Calculated properties

With r2SCAN meta-GGA, we obtain for BaSrHfS4 in Cmmm an energy per atom referenced to the I4mm atomic arrangement of 0.189 meV per atom.

Calculations on LuMg2La in Fm-3m with DFT-LDA yield a density of states N(E) averaged over approximately EF ± 0.2 eV of 1.044 states/eV per atom and a mean Fermi speed of 3.177 10⁵ m/s.

Calculations on InAl3STe5 in Cm (at 1.5 GPa) with r2SCAN+rVV10 yield a largest In–ligand distance in the first coordination shell of 2.892 Å and a (V − V0)/V0 of -6.050 %.

With WC, we obtain for Sr2CrTaO6 in P4/mbm ((100)-layered antiferromagnetic order) a magnetic moment per atom of 0.00 μB/atom.

With SevenNet-0 (machine-learned potential), we obtain for BaMgIn3 in I-4m2 (-0.75% uniaxial deformation along [100]) a volume per atom of 30.5 Å3/atom.

Calculations on POCl3 in Pmn2_1 (at 1.5 GPa) with evGW@r2SCAN yield a computed lowest direct bandgap of 9.292 eV and a median ħω of optical transitions of 15.10 eV.

Calculations on Y2Pt3PdCd2 in P3m1 with r2SCAN+SOC yield a volume per atom of 20.0 Å3/atom.

With r2SCAN+rVV10+SOC, we obtain for Si6H18F2N2Pd in C2/m a me* of 1.33 mₑ.

With DFT (PBEsol), we obtain for Cs2Cu2ZrTe4 in C222 a strong-absorption onset (α = 10 μm⁻¹) of 1.747 eV, a 589 nm reflectivity of 37.26 %, a RI at 589 nm of 3.375, an imaginary part of the refractive index at 589 nm of 1.541, a RI at 193 nm of 1.857 and an imaginary part of the refractive index at 193 nm of 1.845.

Calculations on Cs2Cu2Cd2Se3S in Cm (+0.75% uniaxial deformation along [100]) with DFT (PBEsol) yield a me* of 0.28 mₑ.

Calculations on Na2AgAsS4 in I-4 with r2SCAN meta-GGA yield a harmonic average of the effective mass of holes over crystal directions of 1.247 mₑ.

With DFT (PBEsol), we obtain for Fe9CoPt2 in C2/m (+3% equibiaxial strain in (001)) a density of states N(E) averaged over approximately EF ± 0.4 eV of 0.836 states/eV per atom, a DOS spin polarization near EF of -52.69 %, a largest local magnetic moment (spin contribution) of 2.767 Bohr magnetons, a ΔE vs. the undeformed cell of 22.61 meV per atom and an average in-plane normal stress (+ tensile, − compressive) of 9.258 GPa.

With PET-OMat-S (machine-learned potential), we obtain for ilmenite AgSbO3 in R-3 a volume per atom of 14.4 Å3/atom. When AgSbO3 (Fd-3m) is measured, the volume is 13.44 Å³/atom (298 K, diffraction).

Calculations on HgZnSeTe in P3m1 with DFT (PBEsol) yield a computed electronic band gap of 0.00 eV.

With MACE-MPA-0 (machine-learned potential), we obtain for TaAu2 in P6/mmm a formation energy of -0.02 eV atom⁻¹.

Calculations on cuprite Cu2O (+6.75% [110]/[001] shear strain) with r2SCAN meta-GGA yield a me* of 1.01 mₑ. In the lab, unstrained Cu2O (cuprite, Pn-3m) shows an electron mass of 0.99 m_e.

Calculations on HfTiAs in P-62m with DFT (PBEsol) yield a volume per atom of 16.9 Å3/atom.

Calculations on MoSTe in P-6m2 with r2SCAN+rVV10 yield a formation energy of -0.60 eV atom⁻¹.

With r2SCAN meta-GGA, we obtain for α-Ti2O3 (+1.5% uniaxial deformation along [1-100]) an a of 5.156 Å, a cell length c of 13.72 Å, a theoretical density of 4.578 g cm⁻³, a ⟨dNN⟩ of 2.016 Å, a shortest O–neighbor distance in the first coordination shell of 2.013 Å and a largest O–ligand distance in the first coordination shell of 2.076 Å. When unstrained Ti2O3 (corundum, R-3c) is measured, a = 5.149, c = 13.642 Å (298 K) and the density is 4.49 g/cm³.

Calculations on La3CuSnS7 in P63 with HSE06 hybrid DFT yield a computed lowest direct bandgap of 3.002 eV, a VRH shear modulus G of 28.24 GPa, a VRH Young's modulus of 72.85 GPa, an elastic tensor component C11 of 108.2 GPa, an elastic tensor component C12 of 34.56 GPa and an elastic tensor component C13 of 46.73 GPa.

Calculations on Ba3Tl2O6 in I4/mmm with r2SCAN meta-GGA yield a volume per atom of 18.5 Å3/atom.

With HSE06 hybrid DFT, we obtain for NbCo3B2 in P6/mmm a density of states N(E) averaged over approximately EF ± 0.2 eV of 0.297 states/eV per atom.

Calculations on Cu2PbS3 in Cc with PET-OMAD-S (machine-learned potential) yield a volume per atom of 20.5 Å3/atom.

With r2SCAN meta-GGA, we obtain for alpha-Y2Si2O7 in P-1 (+1% uniaxial deformation along [001]) a largest Y–ligand distance in the first coordination shell of 2.833 Å and an average transverse strain of -0.265 %.

Calculations on KF5 in I4_1/amd with PET-MAD-S 1.6 (machine-learned potential) (remark: doubtful: it relaxed to a cell whose proportions differ from the given one's by over 8%) yield a formation energy of -0.96 eV atom⁻¹.

Calculations on C9H5N in P-1 with rVV10 (remark: doubtful) yield a me* of 2.03 mₑ.

With DFT-LDA, we obtain for CO2 in Cmce a VRH shear modulus G of 6.85 GPa, a VRH Young's modulus of 17.96 GPa, an E − E(Pbcn) of -5.24 meV per atom and an isotropic Poisson ratio (VRH) of 0.310. Experiment gives CO2 (Pa-3) a Poisson's ratio of 0.26 (80 K). Experiment gives CO2 (solid, Pa-3) a Young's modulus of 13.12 GPa (80 K).

With DFT (PBEsol), we obtain for VNb in Pmm2 a lowest zone-centre optic mode frequency (negative when imaginary) of 108.1 cm^-1.

With DFT (PBEsol), we obtain for In6AlP5Sb2 in R3m (+1.2% equibiaxial strain in (0001)) a ΔE vs. the undeformed cell of 2.804 meV per atom and an average in-plane normal stress (+ tensile, − compressive) of 1.378 GPa.

Calculations on SiP2O7 in P6_3/m with revTPSS yield a harmonic average of the effective mass of holes over crystal directions of 1.859 mₑ.

Calculations on CdHgS2 in P4/mmm with r2SCAN meta-GGA yield an elastic tensor component C13 of 64.01 GPa, an elastic tensor component C33 of 111.1 GPa, an elastic tensor component C44 of 29.67 GPa, an isotropic Poisson ratio (VRH) of 0.349, an aggregate compressional wave velocity VP of 3.920 km s⁻¹ and a vt (polycrystal) of 1.888 km s⁻¹.

With r2SCAN meta-GGA, we obtain for Ca3GeO5 in P-43m a volume per atom of 14.4 Å3/atom.